Calculated properties

orthorhombic VRu2IrO8 (Cmm2) by LDA → density 7.912 g/cm³, mean distance to the nearest neighbour 1.899 Å, lattice constant a 6.321 Å, lattice constant b 6.379 Å, lattice constant c 5.968 Å, mean distance from the V site to its 6 nearest neighbours 1.894 Å
TaNbN2 (P-6m2), P-6m2 order with 50% unlike pairs by PBEsol → density 12.02 g/cm³, mean distance to the nearest neighbour 2.192 Å
monoclinic GeSiAs2O (Cc) by PBEsol → density 4.340 g/cm³, mean distance to the nearest neighbour 1.981 Å, lattice constant a 10.53 Å, lattice constant b 6.351 Å, lattice constant c 6.099 Å, β of the conventional cell 90.41 °
rhombohedral LaYSc2O6 (R32) by PBE → density 5.218 g/cm³, mean distance to the nearest neighbour 2.136 Å, lattice constant a 5.733 Å, lattice constant c 13.88 Å, mean distance from the Sc site to its 6 nearest neighbours 2.106 Å
tetragonal YNbCu2Si4 (P4mm) by PBEsol → density 5.650 g/cm³, mean distance to the nearest neighbour 2.511 Å, lattice constant a 3.632 Å, lattice constant c 9.387 Å, mean distance from the Nb site to its 12 nearest neighbours 2.766 Å
Au4NF (I-4m2) by r2SCAN → density 13.43 g/cm³, mean distance to the nearest neighbour 2.179 Å, lattice constant a 7.100 Å, lattice constant c 4.027 Å, mean distance from the F site to its 4 nearest neighbours 2.565 Å
monoclinic HfZr2SiO8 (Cm) by r2SCAN → density 5.595 g/cm³, mean distance to the nearest neighbour 1.916 Å, lattice constant a 10.95 Å, lattice constant b 3.922 Å, lattice constant c 7.648 Å, β of the conventional cell 110.8 °
monoclinic ordered InSe0.75S0.25 (Cm) by r2SCAN+D3(BJ) → density 5.253 g/cm³, mean distance to the nearest neighbour 2.600 Å, lattice constant a 16.90 Å, lattice constant b 3.985 Å, lattice constant c 6.898 Å, β of the conventional cell 97.77 °
LuAl3O6 (R3) by PBEsol → density 6.127 g/cm³, mean distance to the nearest neighbour 1.901 Å, lattice constant a 4.997 Å, lattice constant c 13.23 Å, mean distance from the Lu site to its 6 nearest neighbours 2.227 Å
Cr3Si-type Nb3Sb, -0.8% biaxial strain in the (001) plane by PBEsol → density 9.368 g/cm³, mean distance to the nearest neighbour 2.679 Å, shortest distance from Nb to its first shell of neighbours 2.589 Å, longest distance from Nb to its first shell of neighbours 3.213 Å, strain normal to the (001) plane 0.576 %; vs measured: unstrained Nb3Sb (β-W, Pm-3n): density = 9.126 g/cm³
orthorhombic ordered NbSn0.5Ge0.5O4 (Cmm2) by PBEsol → density 5.825 g/cm³, mean distance to the nearest neighbour 1.996 Å, lattice constant a 6.653 Å, lattice constant b 6.769 Å, lattice constant c 6.395 Å, mean distance from the Nb site to its 6 nearest neighbours 2.003 Å
Ti2MoCo (P2/m) by PBE → density 7.163 g/cm³, mean distance to the nearest neighbour 2.577 Å, lattice constant a 2.754 Å, lattice constant b 4.141 Å, lattice constant c 5.142 Å, β of the conventional cell 97.75 °
orthorhombic CaTiO3 (calcium titanium oxide) (Imma) by r2SCAN → density 4.009 g/cm³, mean distance to the nearest neighbour 2.030 Å, lattice constant a 5.431 Å, lattice constant b 7.617 Å, lattice constant c 5.445 Å, mean distance from the Ca site to its 12 nearest neighbours 2.724 Å; vs measured: CaTiO3 (orthorhombic, Pnma): density = 4.1 g/cm³
monoclinic TaIrS4 (P2/m) by PBE+D3(BJ) → density 7.628 g/cm³, mean distance to the nearest neighbour 2.405 Å, lattice constant a 5.581 Å, lattice constant b 3.473 Å, lattice constant c 5.637 Å, β of the conventional cell 92.62 °
orthorhombic CdPb3S2Te2 (Cmm2) by r2SCAN → density 7.361 g/cm³, mean distance to the nearest neighbour 2.909 Å, lattice constant a 8.584 Å, lattice constant b 12.69 Å, lattice constant c 4.364 Å, mean distance from the Pb site to its 4 nearest neighbours 3.055 Å
orthorhombic Ti3MoN2 (C222) by PBE → density 5.895 g/cm³, mean distance to the nearest neighbour 2.046 Å, lattice constant a 5.974 Å, lattice constant b 8.678 Å, lattice constant c 5.816 Å
PbCuS2 (P4/mmm) by r2SCAN → density 6.786 g/cm³, mean distance to the nearest neighbour 2.667 Å, lattice constant a 3.920 Å, lattice constant c 5.334 Å, mean distance from the S site to its 6 nearest neighbours 2.737 Å
monoclinic ZrGeO4 (zirconium orthogermanate) (P2/c) by PBE → density 4.971 g/cm³, mean distance to the nearest neighbour 1.933 Å, lattice constant a 5.478 Å, lattice constant b 5.503 Å, lattice constant c 5.726 Å, β of the conventional cell 118.1 °
CsGaO2 (P4/mmm) by rev-vdW-DF2 → density 5.361 g/cm³, mean distance to the nearest neighbour 2.223 Å, lattice constant a 3.851 Å, lattice constant c 4.901 Å, mean distance from the Cs site to its 4 nearest neighbours 3.116 Å
cubic HfAl2 (Fd-3m) by PBE → density 7.412 g/cm³, mean distance to the nearest neighbour 2.793 Å, lattice constant a 7.469 Å, mean distance from the Hf site to its 16 nearest neighbours 3.131 Å; vs measured: HfAl2 (P63/mmc): density = 7.532 g/cm³ (X-ray)
trigonal WTiSTe3 (P3m1) by rev-vdW-DF2 → density 7.487 g/cm³, mean distance to the nearest neighbour 2.656 Å, lattice constant a 3.480 Å, lattice constant c 13.67 Å, mean distance from the Ti site to its 6 nearest neighbours 2.751 Å
cubic CuAl3 (Pm-3m) by PBE → density 3.956 g/cm³, mean distance to the nearest neighbour 2.778 Å, lattice constant a 3.929 Å, mean distance from the Cu site to its 12 nearest neighbours 2.778 Å
trigonal SrCd2Sb2 (P-3m1) by r2SCAN → density 5.976 g/cm³, mean distance to the nearest neighbour 2.994 Å, lattice constant a 4.755 Å, lattice constant c 7.890 Å, mean distance from the Cd site to its 4 nearest neighbours 2.920 Å; vs measured: a = 4.709, c = 7.822 Å (diffraction)
tetragonal KCeTiO4 (P4/nmm) by PBEsol → density 5.043 g/cm³, mean distance to the nearest neighbour 2.077 Å, lattice constant a 3.812 Å, lattice constant c 13.19 Å, mean distance from the Ce site to its 9 nearest neighbours 2.549 Å
cubic CsInMoS4 (F-43m) by r2SCAN → density 2.045 g/cm³, mean distance to the nearest neighbour 2.658 Å, lattice constant a 11.53 Å, mean distance from the In site to its 4 nearest neighbours 2.799 Å
tetragonal Sc4Sb2O (I4/mmm) by PBE → density 5.154 g/cm³, mean distance to the nearest neighbour 2.524 Å, lattice constant a 4.244 Å, lattice constant c 15.72 Å, mean distance from the Sc site to its first shell of neighbours 2.759 Å
B2 W0.5Mo0.5 by PBE → density 14.54 g/cm³, mean distance to the nearest neighbour 2.748 Å, lattice constant a 3.173 Å, mean distance from the Mo site to its 12 nearest neighbours 2.890 Å
zinc-blende BP (F-43m), -1.5% biaxial strain in the (001) plane by PBEsol → density 3.074 g/cm³, mean distance to the nearest neighbour 1.943 Å, shortest distance from B to its first shell of neighbours 1.943 Å, longest distance from B to its first shell of neighbours 1.943 Å, strain normal to the (001) plane 0.699 %; vs measured: unstrained BP (cubic, F-43m): density = 2.97 g/cm³
trigonal Ti2NiCN2 (P3m1) by PBEsol → density 5.498 g/cm³, mean distance to the nearest neighbour 1.978 Å, lattice constant a 2.997 Å, lattice constant c 7.551 Å, mean distance from the Ni site to its 6 nearest neighbours 2.279 Å
trigonal SnZn5S3Se3 (P3m1) by PBE → density 4.537 g/cm³, mean distance to the nearest neighbour 2.441 Å, lattice constant a 3.986 Å, lattice constant c 20.71 Å, mean distance from the Sn site to its 4 nearest neighbours 2.808 Å
monoclinic PtNi3 (P2/m) by PBE → density 12.37 g/cm³, mean distance to the nearest neighbour 2.499 Å, lattice constant a 2.591 Å, lattice constant b 4.328 Å, lattice constant c 4.445 Å, β of the conventional cell 91.93 °
orthorhombic ordered Ba0.5Sr0.5HfO3 (Pmm2) by PBE → density 7.714 g/cm³, mean distance to the nearest neighbour 2.246 Å, lattice constant a 4.177 Å, lattice constant b 5.910 Å, lattice constant c 5.912 Å, mean distance from the Hf site to its 6 nearest neighbours 2.090 Å